According to GGA-PBEsol, HfNb2 (space group P-3m1) has a near-Fermi-level density of states (DOS, window half-width ≈ 0.2 eV) of 1.522 states/eV per atom, an elastic stiffness coefficient c11 of 176.4 GPa, an elastic stiffness coefficient c12 of 155.7 GPa, an elastic stiffness coefficient c13 of 126.4 GPa, an elastic stiffness coefficient c33 of 192.4 GPa and an elastic stiffness coefficient c44 of 21.08 GPa.
At the GGA-PBE level, the (100) chromium tantalate surface (space group Cmmm) (thickness t = 6.5 Å) shows a work function Φ of 5.0 eV.
At the LDA level, the (100) Ni2MnGa surface (space group I4/mmm) (thickness t = 5.6 Å) (remark: doubtful: it includes the strain energy of another functional's geometry) shows a surface energy per unit area of 2.3 J m⁻².
According to GGA-PBE, C incorporated on the N sublattice (site 4 of 4) in ordered W0.5Mo0.5N (space group P3m1) (1-in-16 replacement) has an a-axis lattice constant of 5.747 Å, a length of lattice vector c of 5.721 Å, an average distance from the impurity site to the 6 nearest atoms of 2.167 Å and a change in cell volume per atom of 0.114 %.
According to WC, zinc-blende cadmium sulfide (space group F-43m) has an average volume per atom of 24 Å³ per atom. When it is measured, the volume is 24.81 Å³/atom (diffraction).
At the GGA-PBE level, B substituting for Ge in Ge (space group Ia-3) (1 in 32) shows an a-axis lattice constant of 6.979 Å, an average distance from the impurity site to the 4 nearest atoms of 2.149 Å and a change in cell volume per atom of -3.499 %.
At the HSE level, a neutral missing O atom (3-fold site) in a sheet of HAlO2 (32-site supercell) (remark: doubtful) shows an IP of 7.2 eV.
At the SevenNet-0 (machine-learned potential) level, magnesium titanate (space group R32) shows a G_Hill of 70.33 GPa, an E_VRH of 184.4 GPa, an elastic stiffness coefficient c11 of 260.9 GPa, an elastic stiffness coefficient c12 of 125.5 GPa, an elastic stiffness coefficient c13 of 103.8 GPa and an elastic stiffness coefficient c33 of 273.4 GPa.
At the PBE0@PBE level, Cs2SBr3I3 (space group R3m) shows a calculated bandgap of 2.4 eV.
At the GGA-PBE level, Al incorporated on the Ge sublattice (site 2 of 2) in ordered Ge0.75Si0.25O2 (space group P2/m) (Al doping level: 16.7%) shows an a-axis lattice constant of 4.417 Å, a lattice parameter b of 2.849 Å, a length of lattice vector c of 8.848 Å, an average distance from the impurity site to the 6 nearest atoms of 1.903 Å and a change in cell volume per atom of -0.418 %.
At the rev-vdW-DF2 level, the (11-20) FeCoNi surface (space group P3m1) (thickness t = 6.2 Å) shows a calculated bandgap of 0.0 eV.
At the r²SCAN level, iridium ditelluride (space group C2/m) shows a ΔHf of -0.4 eV per atom.
At the revPBE level, the (11-20) surface of Au2CdHfSn2 (space group R3m) (9.2 Å film) shows a near-Fermi-level density of states (DOS, window half-width ≈ 0.2 eV) of 0.542 states/eV per atom.
At the GGA-PBEsol level, Ti3Al8 (space group C2/m) shows a near-Fermi-level density of states (DOS, window half-width ≈ 0.4 eV) of 0.545 states/eV per atom.
At the PBE0 level, SrMg2As2 (space group P-3m1) (ε_biaxial = -3%, strain plane (0001) in the ordered-cell basis) shows a calculated largest energy gap near the Fermi level of 2.635 eV and a calculated energy of the lowest unoccupied state relative to the highest occupied state of 2.635 eV.
At the LDA level, Si substituting for Al (site 2 of 2) in ScGaAl2N4 (space group Pm) (1 in 8) shows a calculated largest energy gap near the Fermi level of 2.614 eV and a calculated energy of the lowest unoccupied state relative to the highest occupied state of 0.000 eV.
At the GGA-PBE level, the (11-20) ordered Ta0.5Nb0.5N surface (space group P-6m2) (thickness t = 4.4 Å) shows a work function Φ of 4.1 eV.
According to GGA-PBEsol, galena (lead sulfide) (space group Fm-3m) has an a-axis lattice constant of 5.903 Å, a D_calc of 7.728 g/cm^3, a mean nearest-neighbor separation of 2.951 Å and an average distance d_avg from Pb to the 6 nearest atoms of 2.951 Å. In experiments on it, a = 5.94 Å (cubic) and the density is 7.5 g/cm³ (300 K).
According to GGA-PBE, a (100) thin film of titanium monoselenide (thickness of about 10 Å, with substitution of the outermost Se by B) has a work function Φ of 5.0 eV.
At the revPBE level, the (100) HfNi2Si2 surface (space group I4/mmm) (thickness t = 5.6 Å) shows a near-Fermi-level density of states (DOS, window half-width ≈ 0.2 eV) of 0.769 states/eV per atom.
At the r²SCAN+rVV10 level, Mn2NbVO7 (space group Cm) shows a magnetic moment of 0.9 μ_B/atom.
According to r²SCAN+rVV10, a neutral Se vacancy (next to 2 Mo and 1 W) in WMo3S5Se3 (space group Pm) (24-atom cell, from the pure elements) (remark: doubtful: it includes the strain energy of another functional's geometry) has a defect formation energy of 2.8 eV.
According to GGA-PBE, the (001) scheelite-type hafnium silicate surface (thickness t = 5.3 Å) has a surface energy per unit area of 0.9 J m⁻².
At the GGA-PBEsol level, a neutral Pt-on-Cu antisite (site 1 of 2) in RhPtCu6 (space group P-6m2) (24-atom cell) shows a near-Fermi-level density of states (DOS, window half-width ≈ 0.4 eV) of 0.664 states/eV per atom.
According to GGA-PBEsol, Zr incorporated on the Y sublattice in YCuAsP (space group P4/nmm) (1-in-8 replacement) has a near-Fermi-level density of states (DOS, window half-width ≈ 0.4 eV) of 0.182 states/eV per atom.
At the PET-OMat-S (machine-learned potential) level, Fe substituting for Co (site 2 of 2) in Co3Ni2Si10 (space group C2/m) (1 in 6) shows an energy of substitution of 0.5 eV.
According to HSE, zinc metavanadate (space group C2) has a calculated largest energy gap near the Fermi level of 4.034 eV and a calculated energy of the lowest unoccupied state relative to the highest occupied state of 4.034 eV. Experiment gives ZnV2O6 (C2/m) a band gap of 2.09 eV (powder, diffuse reflectance).
According to HSE06@PBE, the (110) Ge2N2O surface (space group Cmc21) (thickness t = 9.8 Å) has an IP of 7.5 eV.
According to r²SCAN+D3(BJ), a neutral Al-on-Hf antisite (next to 1 C and 1 N) in Hf6Al2CN (space group C2/m) (30-atom cell) has a near-Fermi-level density of states (DOS, window half-width ≈ 0.4 eV) of 0.489 states/eV per atom.
According to r²SCAN+rVV10, a sheet of CdH2O2 (space group P-3m1) (1 layer) has an IP of 4.6 eV.
At the GGA-PBE level, the (11-20) VTiCN surface (space group R3m) (thickness t = 7.4 Å) shows a work function Φ of 3.7 eV.
At the LDA level, a neutral missing Mg atom (site 3 of 3) in Mg5ZnS6 (space group Cmmm) (24-site supercell) shows a maximum local spin moment of 0.002 μB.